CaSi2B2O8 (P-1)
functional: DFT-r2SCAN
bulk over shear modulus: 1.34
longitudinal sound speed: 9.45 km/s
transverse sound speed: 5.78 km/s
mean sound speed: 6.38 km/s
Debye temperature: 937 K
minimum lattice thermal conductivity: 2.8 W/(m K)
observed: CaSi2B2O8 (Pnma): mean speed of sound 5.307 km/s (measured elastic constants), Debye temperature 723 K (single crystal, from elastic constants, mean sound speed from measured single-crystal elastic constants)

6H-Ba3SrTa2O9
functional: DFT-r2SCAN
bulk over shear modulus: 2.36
longitudinal sound speed: 4.61 km/s
transverse sound speed: 2.40 km/s
mean sound speed: 2.68 km/s
Debye temperature: 314 K
minimum lattice thermal conductivity: 0.81 W/(m K)

In7GeIrO8 (F-43m, No. 216)
functional: DFT-r2SCAN
bulk over shear modulus: 2.55
longitudinal sound speed: 5.18 km/s
transverse sound speed: 2.63 km/s
mean sound speed: 2.95 km/s
Debye temperature: 353 K
minimum lattice thermal conductivity: 0.94 W/(m K)

Ba2HOBr (P3m1, No. 156)
functional: r²SCAN+rVV10
bulk over shear modulus: 2.17
longitudinal sound speed: 3.63 km/s
transverse sound speed: 1.94 km/s
mean sound speed: 2.17 km/s
Debye temperature: 218 K
minimum lattice thermal conductivity: 0.48 W/(m K)

Pt4Ag5 (Cm)
functional: DFT-r2SCAN
remark: metallic, and in good metals electrons carry most of the heat
bulk over shear modulus: 3.41
longitudinal sound speed: 3.84 km/s
transverse sound speed: 1.76 km/s
mean sound speed: 1.99 km/s
Debye temperature: 234 K
minimum lattice thermal conductivity: 0.64 W/(m K)

Sr7Ir4O15 (P2_1, No. 4)
functional: DFT-r2SCAN
bulk over shear modulus: 2.18
longitudinal sound speed: 5.13 km/s
transverse sound speed: 2.74 km/s
mean sound speed: 3.06 km/s
Debye temperature: 379 K
minimum lattice thermal conductivity: 1.0 W/(m K)

LaPd3Ga2 (P6/mmm, No. 191)
functional: DFT-r2SCAN
remark: metallic, and in good metals electrons carry most of the heat
bulk over shear modulus: 2.43
longitudinal sound speed: 4.64 km/s
transverse sound speed: 2.39 km/s
mean sound speed: 2.68 km/s
Debye temperature: 303 K
minimum lattice thermal conductivity: 0.76 W/(m K)

Ti3RhPdIn3 (P-6, No. 174)
functional: DFT-r2SCAN
remark: metallic, and in good metals electrons carry most of the heat
bulk over shear modulus: 2.35
longitudinal sound speed: 4.90 km/s
transverse sound speed: 2.55 km/s
mean sound speed: 2.86 km/s
Debye temperature: 325 K
minimum lattice thermal conductivity: 0.81 W/(m K)

MgCu4Sn-type GdMgNi4
functional: DFT-r2SCAN
remark: metallic, and in good metals electrons carry most of the heat
bulk over shear modulus: 2.15
longitudinal sound speed: 5.10 km/s
transverse sound speed: 2.73 km/s
mean sound speed: 3.05 km/s
Debye temperature: 376 K
minimum lattice thermal conductivity: 1.0 W/(m K)